DFT results

- tetragonal SrNi2Ge2 (strontium nickel germanide) in No. 139: DFT-PBEsol density of states within about 0.2 eV of the Fermi level 0.645 states/eV per atom
- SnGeSi6 in P-42m: rev-vdW-DF2 volume 22.5 Å³ per atom
- trigonal Cu2GaScO4 (copper gallium scandium oxide) in No. 164: DFT-PBEsol elastic constant C33 440.6 GPa, elastic constant C44 22.90 GPa, Poisson's ratio (Hill average) 0.353, longitudinal speed of sound in a polycrystal 6.399 km/s, transverse speed of sound in a polycrystal 3.052 km/s, elastic Debye temperature 449.1 K
- KAg2I3 in Cmcm: DFT-PBEsol mean electron mass 0.25 electron masses
- orthorhombic In3AlN3Sb in No. 25, applied [100]–[001] shear of +3.6%: DFT-PBE density of states within about 0.2 eV of the Fermi level 0.156 states/eV per atom
- WMoSe3Te in P3m1, -1.2% biaxial strain in the (0001) plane: HSE06@PBE calculated band gap 1.02 eV
- trigonal Ga2AlP3 (gallium aluminum phosphide) in No. 156, (0001) biaxial strain, ε = +2%: GW (G0W0 from LDA) calculated smallest direct gap 2.193 eV
- InLiO in C2/m, at 4 GPa: DFT-PBE volume 15.8 Å³ per atom
- α-MoB2 in No. 191: DFT-PBEsol volume 8.6 Å³ per atom [experiment: volume = 8.14 Å³/atom (diffraction)]
- RbLaS2 in R-3m: DFT-PBEsol (remark: without LO-TO splitting) top optical phonon 238 cm⁻¹
- tetragonal ordered W0.5Mo0.5O3 in No. 99: PET-OMAD-S (machine-learned potential) volume 13.9 Å³ per atom
- MnCoB8 in P2/m, +1.5% biaxial strain in the (001) plane: vdW-DF-cx density of states within about 0.2 eV of the Fermi level 0.425 states/eV per atom, spin polarisation near the Fermi level -3.26 %, largest spin moment on one atom 0.538 μB
- hexagonal-diamond Ge in P63/mmc, -1% biaxial strain in the (0001) plane: PBE+rVV10L energy relative to the unstrained cell 2.413 meV/atom, mean in-plane stress, positive in tension -1.656 GPa
- Ba3SnO4 (barium tin oxide), two-dimensional structure, uniaxial strain of +1% parallel to the shortest primitive vector: DFT-PBEsol (remark: doubtful) electron affinity 2.89 eV
- rhombohedral HfZrCN in No. 160, (0001) biaxial strain, ε = -2%: PET-OMAD-S (machine-learned potential) energy relative to the unstrained cell 14.05 meV/atom, mean in-plane stress, positive in tension -9.599 GPa
- monoclinic HfTiSiGe in No. 6, (001) biaxial strain, ε = -3%: DFT-PBEsol volume 15.7 Å³ per atom